Calculated properties

With DFT (PBEsol), we obtain for CsCl-type LiAu a mean atomic volume of 14.3 Å3/atom.
With MACE-MPA-0 (machine-learned potential), we obtain for monoclinic TiGeO4 (space group P21/c, no. 14) a mean atomic volume of 10.2 Å3/atom.
With PET-OMat-S (machine-learned potential), we obtain for tetragonal BaTiO3 (space group I4/m, no. 87) (-2% (001) biaxial strain) a mean atomic volume of 15.5 Å3/atom. Experimentally, unstrained BaTiO3 (R3m) has a volume of 12.83 Å³/atom (diffraction).
With PET-OMat-S (machine-learned potential), we obtain for hexagonal CdS (space group P63mc, no. 186) a mean atomic volume of 26.2 Å3/atom. In experiments on CdS (F-43m), the volume is 24.81 Å³/atom (diffraction).